We ran MS1 on ordered NiBr0.5Cl1.5 (P-1) (50% unlike-species pairs, P-1 ordering) (remark: doubtful: it includes the strain energy of another functional's geometry) and found that its ΔH_f is -0.5 eV atom⁻¹. We ran DFT (PBEsol) on Ca8Zn6CdIn (Cmmm) and found that its ΔH_f is -0.3 eV atom⁻¹. We ran DFT (PBEsol) on UPdAl (P-62m) and found that its ΔH_f is -0.3 eV atom⁻¹. We ran MS2 on VCu3 (Pmmn) (remark: doubtful: it includes the strain energy of another functional's geometry) and found that its ΔH_f is 0.1 eV atom⁻¹. We ran DFT (PBEsol) on Ag3NbS3Se (R3m) and found that its ΔH_f is -0.5 eV atom⁻¹. Measurements on MoCo3 (P63/mmc) find a formation enthalpy of -21.2 kJ/mol (298 K, solid-electrolyte emf data). We ran DFT (PBEsol) on MoCo3 (R-3m) and found that its ΔH_f is -0.1 eV atom⁻¹. We ran DFT (PBEsol) on Sc2GeSe (C2/c) and found that its ΔH_f is -1.3 eV atom⁻¹. When C5H4N2O3Te2 (P-1) is calculated with DFT-LDA (remark: doubtful: it includes the strain energy of another functional's geometry), the ΔH_f is -0.4 eV atom⁻¹. When TiSe2 (R-3m) is calculated with r2SCAN+rVV10, the ΔH_f is -1.3 eV atom⁻¹. We ran r2SCAN+rVV10 on CuV2Se6 (C2/m) and found that its ΔH_f is -0.5 eV atom⁻¹. When Mo3Pd (Pm-3n) is calculated with DFT-LDA (remark: doubtful: it includes the strain energy of another functional's geometry), the ΔH_f is 0.1 eV atom⁻¹. We ran r2SCAN meta-GGA on Pb3HgS2Se2 (R3m) and found that its ΔH_f is -0.5 eV atom⁻¹.